Calculated properties

[r2SCAN+rVV10] AsCdO₆Ta [P312]: atomic volume = 11.8 A^3/atom
[PBEsol] LaPbSbTh [Pmm2]: atomic volume = 33.0 A^3/atom
[r2SCAN] B20 AlPt, non-spin-polarized: atomic volume = 14.5 A^3/atom
[PBE] Ba₂Si [Pnma]: atomic volume = 38.5 A^3/atom
[r2SCANh] CrVO4-type InO₄P: atomic volume = 12.1 A^3/atom [measured: volume = 11.75 Å³/atom (diffraction)]
[r2SCAN] In₂PbRh₂ [P3̄m1]: atomic volume = 20.0 A^3/atom
[r2SCAN+rVV10] RbPd2 [Fd-3m]: atomic volume = 20.7 A^3/atom
[r2SCAN] beta-Li₂O₃Sn: atomic volume = 9.9 A^3/atom
[r2SCAN] LaMg₄Th [F4̄3m]: atomic volume = 27.1 A^3/atom
[r2SCAN] Ge₂Ni₂ScSi [I4/mmm]: atomic volume = 15.0 A^3/atom
[r2SCAN+rVV10] IrRa₂ [Fm3̄m]: atomic volume = 36.9 A^3/atom
[r2SCAN] CaF₆SrZn [Cmc2₁]: atomic volume = 13.7 A^3/atom
[PBE] CeOs₄Zr [P3̄m1]: atomic volume = 17.7 A^3/atom
[HSE06] cryolite-type Cl₆Na₃Sc: atomic volume = 24.1 A^3/atom
[r2SCAN] Ca₃Si₄ [P2₁/m]: atomic volume = 22.6 A^3/atom
[r2SCAN] LiCu3TiSe4 [P-43m]: atomic volume = 20.7 A^3/atom
[r2SCAN+rVV10] AlGaMgTe₄ [I4̄]: atomic volume = 32.0 A^3/atom
[vdW-DF3-opt2] ordered Sn₀.₅Ge₀.₅O [Pc]: atomic volume = 17.8 A^3/atom
[r2SCAN+rVV10] IrLa₂Rh [Fm3̄m], non-spin-polarized: atomic volume = 22.6 A^3/atom
[r2SCAN+rVV10] P₂Si₂Tl [C2/m]: atomic volume = 22.1 A^3/atom
[r2SCAN+D4] PtTe₂ [Pbca]: atomic volume = 28.4 A^3/atom [measured: PtTe2 (P-3m1): volume = 24.43 Å³/atom (diffraction)]
[r2SCAN] BaNH [Pnma]: atomic volume = 17.7 A^3/atom
[PBE] BaN₂Ta [R3̄m]: atomic volume = 14.6 A^3/atom
[r2SCAN+rVV10] As₂LuOs₂ [I4/mmm]: atomic volume = 17.2 A^3/atom
[r2SCAN] AcRhSb [P6̄m2], non-spin-polarized: atomic volume = 27.0 A^3/atom
[optB86b-vdW] CCl₂Nb₂ [R3̄m]: atomic volume = 15.9 A^3/atom
[r2SCAN] ScSn₂Sr₂ [P4/mbm]: atomic volume = 32.3 A^3/atom
[r2SCAN] P₂Pd₂Rb [Cmmm]: atomic volume = 22.8 A^3/atom
[r2SCAN] Al₄Cu₇Zr₄ [P4̄3m]: atomic volume = 15.5 A^3/atom
[PBE] BaBeSi [P63/mmc]: atomic volume = 24.1 A^3/atom
[r2SCAN] Ge₃SScY [Cmcm]: atomic volume = 19.7 A^3/atom
[HSE06+D3] CdGa₂S₄ [I4̄]: atomic volume = 21.8 A^3/atom [measured: volume = 22.37 Å³/atom (diffraction)]